At the PBEsol on HSE06 bands+SOC level, ordered Sn0.5Ge0.5S0.5Se0.5 (No. 160) (ε_biax = +1.5% in the (0001) plane) shows an electron mobility at 300 K (mean over directions) of 264.7 cm²/(V s), an electron mobility at 300 K (in the strained plane, on average) of 242.8 cm²/(V s), an electron mobility at 300 K (normal to the strained plane) of 308.5 cm²/(V s), a hole mobility at 300 K (mean over directions) of 355.3 cm²/(V s), a hole mobility at 300 K (in the strained plane, on average) of 292.4 cm²/(V s) and a hole mobility at 300 K (normal to the strained plane) of 481.2 cm²/(V s).

According to DFT (r2SCAN), PtIrAl2 (I-4m2) has a volume of 14.2 Å³ per atom.

According to PET-OMat-S (machine-learned potential), GeLi2SSe2 (No. 44) has a lowest optical phonon at the zone centre (negative if imaginary) of 45.23 cm⁻¹.

At the rev-vdW-DF2 level, Cu6InSn (No. 225) (remark: doubtful: it includes the strain energy of another functional's geometry) shows a formation energy of 0.11 eV per atom.

According to MACE-MPA-0+D3(BJ) (machine-learned potential), Ga5InP6 (No. 156) has a lowest optical phonon at the zone centre (negative if imaginary) of 41.00 cm⁻¹.

According to PBE0-1/3, ordered GaP0.5As0.5 (No. 156) (strained +2.25% in shear between [11-20] and [1-100]) has a calculated band gap of 2.67 eV. When unstrained GaP0.5As0.5 (alloy, F-43m) is measured, the band gap is 2.05 eV.

At the DFT-PBEsol level, ordered K1.5Rb0.5PdO2 (No. 8) shows a shear modulus (Hill average) of 21.25 GPa, a Young's modulus (Hill average) of 57.03 GPa, a highest zone-centre vibration of the computed cell of 528.6 cm⁻¹, an energy of mixing from Rb2PdO2 and K2PdO2 in the Immm structure of 4.060 meV/atom, a Poisson's ratio (Hill average) of 0.342 and a longitudinal speed of sound in a polycrystal of 4.258 km/s.

At the AFQMC level, barium bromoiodide (No. 216) shows a cohesive energy of 3.865 eV/atom.

According to DFT (r2SCAN), InGa3P4 (R3m) (remark: without LO-TO splitting) has a highest zone-center phonon frequency of 385 cm⁻¹.

At the DFT (r2SCAN) level, Be2SSe4Zn3 (No. 160) shows a static dielectric constant of 8.6.

At the PET-OMAD-S (machine-learned potential) level, cadmium tin phosphide chalcopyrite shows a formation energy of -0.09 eV per atom. When CdSnP2 (I-42d) is measured, the formation enthalpy is -89.8 kJ/mol, or -0.233 eV/atom.

According to HISS+SOC, Au2GeS3 (Cc) has a calculated smallest direct gap of 1.920 eV.

At the DFT (r2SCAN) level, chalcopyrite copper indium sulfide (No. 122) (ε_biax = +3% in the (001) plane) shows a strain normal to the (001) plane of -4.025 %.

According to DFT (r2SCAN), In7PSb6 (No. 119) has a volume of 33.7 Å³ per atom.

According to mTASK, LaMnSbO6 (P312) has a net magnetic moment of 0.33 μB per atom.

At the DFT (r2SCAN) level, BaLi2O4Sn (No. 121) shows a volume of 14.0 Å³ per atom.

According to DFT-PBEsol, ordered Mg1.5Zn0.5GeO4 (No. 164) has a formation energy of -2.12 eV per atom.

According to SevenNet-0 (machine-learned potential), Rb2YScS4 (P2/m) has a volume of 26.4 Å³ per atom.

According to PBEsol+DMFT, GaNbO4 (I-4) (-1% uniaxial strain along [110]) has a largest lasting moment of a d shell in the paramagnet of 0.000 μB and a largest instantaneous moment of a d shell of 1.389 μB.

At the mBEEF level, BBaO3 (No. 1) shows a mean electron effective mass of 1.07 electron masses.

At the DFT (r2SCAN) level, lithium oxide (No. 62) (+1% [010] uniaxial strain) shows a lowest optical phonon at the zone centre (negative if imaginary) of 157.2 cm⁻¹, a mean electronic relative permittivity of 2.868 and a long-wavelength refractive index (mean over directions) of 1.693. Experiment gives unstrained Li2O (Fm-3m) an electronic permittivity of 2.68 (infrared reflectivity). Experiment gives unstrained Li2O (antifluorite (C1), Fm-3m) a refractive index of 1.644 (at 589 nm).

According to DFT (r2SCAN), YLaAl2Si2 (P-3m1) (on the lattice of CaLaAl2Si2) has a density of states within about 0.2 eV of the Fermi level of 0.276 states/eV per atom, a Drude plasma energy (mean over directions) of 3.006 eV, a Drude plasma energy (along c) of 2.553 eV, a resistivity times mean free path, ρλ (mean over directions) of 31.12 10⁻¹⁶ Ω m², a resistivity times mean free path, ρλ (in the basal plane) of 28.09 10⁻¹⁶ Ω m² and a resistivity times mean free path, ρλ (along c) of 39.67 10⁻¹⁶ Ω m².

At the r2SCAN+SOC level, Ru2Co3Ag (P4/mmm) (remark: doubtful) shows a density of states within about 0.2 eV of the Fermi level of 1.010 states/eV per atom.

At the DD-PBE0 level, CsGaS2 (No. 166) (in the CsScS2 lattice) shows a calculated band gap of 2.42 eV.

According to SOGGA, CaFS (No. 12) (in the BaSF lattice) has a lowest optical phonon at the zone centre (negative if imaginary) of -60.41 cm⁻¹.

According to DFT (r2SCAN), Al5C3N (No. 186) (ε_biax = -2% in the (0001) plane) has an energy relative to the unstrained cell of 13.48 meV/atom and a mean in-plane stress, positive in tension of -9.958 GPa.

At the DFT-PBEsol level, ClO2PbY (No. 107) (remark: doubtful) shows a hole mass (harmonic mean over directions) of 2.096 m_e.

At the DFT-PBEsol level, AgCd2GaS2Se2 (No. 42) shows a formation energy of -0.53 eV per atom.

According to r2SCAN-L, AlMo5 (No. 65) has a density of states within about 0.2 eV of the Fermi level of 0.961 states/eV per atom.

At the DFT-PBEsol level, aluminum diboride (No. 191) (-0.5% [0001] uniaxial strain) shows a lowest optical phonon at the zone centre (negative if imaginary) of 306.4 cm⁻¹.

According to SOGGA, ordered W0.5Mo0.5Rh (No. 123) has a volume of 14.3 Å³ per atom.

According to DFT (LDA), ScPdCu (Cmcm) (remark: doubtful: it includes the strain energy of another functional's geometry) has a formation energy of -0.58 eV per atom.